First-principles data

We ran PBE+D3(BJ) on ordered WSe<sub>1.25</sub>S<sub>0.75</sub> in Cm (-3.6% biaxial (100) strain at constant perpendicular cell length) and found that its E<sub>strain</sub> is 43.39 meV atom⁻¹ and its mean biaxial stress (tension positive) is -11.00 GPa. When BeZn2SSe2 in P3m1 is calculated with r2SCAN, the lowest zone-center optical phonon frequency (negative if imaginary) is 52.60 cm^-1, the mean high-frequency relative permittivity is 5.832, the polarization-averaged long-wavelength refractive index is 2.415 and the birefringence Δn (n<sub>e</sub> − n<sub>o</sub>) is 0.009. We ran PBE on ordered Ba<sub>2</sub>Mg<sub>0.5</sub>Zn<sub>0.5</sub>As<sub>2</sub> in I222 (-0.75% isotropic strain within the (001) plane) (remark: doubtful) and found that its hole effective mass (harmonic mean over directions) is 0.367 m_e. We ran r2SCAN on ordered Sn<sub>0.5</sub>Ge<sub>0.5</sub> in Imm2 (-2% strain applied along the [010] axis) and found that its near-Fermi-level density of states (DOS, window half-width ≈ 0.2 eV) is 0.062 states/eV per atom, its E<sub>strain</sub> is 3.392 meV atom⁻¹ and its axial stress under uniaxial loading (tensile positive) is -1.829 GPa. We ran PBE on Ba2ZrTiO6 in P4/mmm (+3% biaxial strain in the (001) plane, other dimensions held) and found that its calculated band gap is 1.71 eV. As measured, unstrained Ba2ZrTiO6 (alloy, Pm-3m) has a band gap of 3.3 eV (diffuse reflectance). We ran PET-OMat-S+D3(BJ) (machine-learned potential) on Al4TeSe2S in R3m and found that its polycrystalline shear modulus in the Voigt-Reuss-Hill approximation is 17.85 GPa, its E<sub>Hill</sub> is 44.16 GPa, its elastic stiffness c11 is 87.00 GPa, its elastic stiffness c12 is 20.28 GPa, its elastic stiffness c13 is 8.42 GPa and its elastic stiffness c33 is 33.79 GPa. We ran PET-OMat-S+D3(BJ) (machine-learned potential) on ordered ZnSi<sub>0.5</sub>Ge<sub>0.5</sub>P<sub>2</sub> in Pc (+3.6% isotropic strain within the (010) plane) and found that its average volume per atom is 20.2 Å³ per atom. When Ni<sub>2</sub>Si (dinickel silicide) in Pnma is calculated with LDA, the calculated band gap is 0.00 eV. In the lab, Ni2Si (Pnma) shows a band gap of 0 eV (metallic, no gap). We ran PBE on Li5HfP3 in C2/c and found that its calculated band gap is 1.05 eV. We ran PBEsol on ordered AlAs<sub>0.25</sub>Sb<sub>0.75</sub> in Amm2 and found that its lowest zone-center optical phonon frequency (negative if imaginary) is 47.44 cm^-1. We ran LDA on CoPtNi in Imm2 (+1% isotropic strain within the (001) plane) and found that its net spin moment is 0.93 μB/atom. When ZrSnS2Se2 in Cm (-1.2% biaxial strain in the (100) plane) is calculated with PBE, the near-Fermi-level density of states (DOS, window half-width ≈ 0.2 eV) is 0.141 states/eV per atom. We ran MACE-MPA-0 (machine-learned potential) on Pb<sub>2</sub>ZrSnO<sub>6</sub> in R3m and found that its enthalpy of formation is -2.07 eV per atom. We ran PBEsol on a 2D form of SnSe<sub>2</sub> (tin diselenide) (biaxial strain ε<sub>∥</sub> = +1.5%) and found that its ionization potential is 6.12 eV. When ZnSiN<sub>2</sub> (zinc silicon nitride) in P3m1 (external pressure of 3 GPa) is calculated with WC, the average volume per atom is 10.3 Å³ per atom. When Cu2InAlTe4 in I-4 is calculated with SevenNet-l3i5+D3(BJ) (machine-learned potential), the bulk modulus is 54 GPa. We ran revPBE on Zr<sub>2</sub>HfN<sub>3</sub> in P-3m1 (same cell size and shape as Zr<sub>2</sub>TiN<sub>3</sub>) and found that its near-Fermi-level density of states (DOS, window half-width ≈ 0.2 eV) is 0.282 states/eV per atom. When ordered Cd<sub>0.5</sub>Hg<sub>0.5</sub>S in P-4m2 (sheared by +6.75% between the [110] and [001] axes) is calculated with r2SCAN (remark: without LO-TO splitting), the maximum zone-center phonon frequency (no LO-TO splitting) is 278 cm^-1. When ordered Mg<sub>0.25</sub>Zn<sub>0.75</sub>O in Cm is calculated with PBEsol (remark: without LO-TO splitting), the maximum zone-center phonon frequency (no LO-TO splitting) is 544 cm^-1. We ran SevenNet-l3i5 (machine-learned potential) on Zr<sub>3</sub>Mo<sub>2</sub>CrN<sub>6</sub> in P3m1 (remark: not the ground state) and found that its average volume per atom is 11.1 Å³ per atom. We ran PBE on SiC in R-3m and found that its polycrystalline shear modulus in the Voigt-Reuss-Hill approximation is 160.0 GPa, its E<sub>Hill</sub> is 375.5 GPa, its elastic stiffness c11 is 455.8 GPa, its elastic stiffness c12 is 74.70 GPa and its elastic stiffness c13 is 45.13 GPa. As measured, SiC (hexagonal (α), P63mc) has a shear modulus of 168.3 GPa (293 K). As measured, SiC (mixed 4H and 6H, P63mc) has a Young's modulus of 440 GPa (ceramic, 1 wt% C added, 0.22 wt% O in powder, mainly 6H). When SrCdPF in P4/nmm is calculated with LDA, the enthalpy of formation is -1.93 eV per atom. We ran PBEsol on Hf3Ni3GeSi2 in P-62m (at 12 GPa) and found that its a-axis lattice constant is 6.182 angstrom, its unit-cell edge length c is 3.739 angstrom, its mass density is 11.28 g/cm3, its mean nearest-neighbour distance is 2.453 angstrom and its mean Hf-site bond distance (CN = 15) is 2.880 angstrom. When Li<sub>2</sub>Br<sub>3</sub> in R-3c (same cell size and shape as Li<sub>2</sub>I<sub>3</sub>) is calculated with r2SCAN, the near-Fermi-level density of states (DOS, window half-width ≈ 0.2 eV) is 1.375 states/eV per atom.